[LDA] SnGeO₄ (space group I4₁md): cell volume per atom = 10 Å3/atom
[PET-OMat-S (machine-learned potential)] Nb2W4Ta (space group Fmm2): cell volume per atom = 17 Å3/atom
[PBE+D3(BJ)] 1T-TaS2 (space group P-3m1): cell volume per atom = 18 Å3/atom; vs experiment: TaS2 (Fmm2): volume 35.06 Å³/atom (diffraction)
[PBE+D3(BJ)] Sn₄Se₅S₃ (space group Cm): cell volume per atom = 24 Å3/atom
[PBEsol] ZnNiTe₂ (space group P3̄m1): cell volume per atom = 20 Å3/atom
[PET-OMAD-S (machine-learned potential)] TiWO5 (space group Pmn21): cell volume per atom = 13 Å3/atom
[PET-OMat-S (machine-learned potential)] ZrSi2 (space group Cmcm): cell volume per atom = 17 Å3/atom; vs experiment: volume 16.79 Å³/atom (diffraction)
[optB88-vdW] Y4P2S3 (space group P-6m2): cell volume per atom = 25 Å3/atom
[PBEsol] AlInGa₂Sb₃As (space group Pm): cell volume per atom = 29 Å3/atom
[PBE] RuNiGeSi (space group P2₁): cell volume per atom = 13 Å3/atom
[PBE] Si3Ge2Sn (space group Imm2): cell volume per atom = 24 Å3/atom
[r2SCAN] Zr2CAl MAX phase (space group P63/mmc): cell volume per atom = 17 Å3/atom
[PET-OMAD-S (machine-learned potential)] Ti₄PdPt₃Si₄ (space group P4̄3m): cell volume per atom = 17 Å3/atom
[PBEsol] Li₄Mg₄As₃P (space group P4̄3m): cell volume per atom = 19 Å3/atom
[PET-MAD-S 1.6 (machine-learned potential)] RbYCdAs2 (space group Cmc21): cell volume per atom = 28 Å3/atom
[r2SCAN] Sr₃Ta₂NbO₉ (space group P3̄m1): cell volume per atom = 13 Å3/atom
[r2SCAN] Ga₂AlAs₃ (space group P3m1): cell volume per atom = 23 Å3/atom
[r2SCAN] NiAl₇ (space group Fmmm): cell volume per atom = 15 Å3/atom
[PBE+D3(BJ)] HfZrS₄ (space group C2/m): cell volume per atom = 22 Å3/atom
[PBEsol] Sc₂In₂Al₃GaN₈ (space group C2/m): cell volume per atom = 10 Å3/atom
[MACE-MPA-0+D3(BJ) (machine-learned potential)] LaSbO4 (space group Pbcn): cell volume per atom = 15 Å3/atom
[SevenNet-0 (machine-learned potential)] disilver selenide (Ag₂Se) (space group Cmcm): cell volume per atom = 24 Å3/atom; vs experiment: Ag2Se (P212121): volume 19.80 Å³/atom (diffraction)
[r2SCAN] lithium calcium orthosilicate (Li₂CaSiO₄) (space group I4̄2m): cell volume per atom = 10 Å3/atom; vs experiment: volume 10.33 Å³/atom (diffraction)
[PBEsol] Zn₄SeS₃ (space group P4̄3m): cell volume per atom = 20 Å3/atom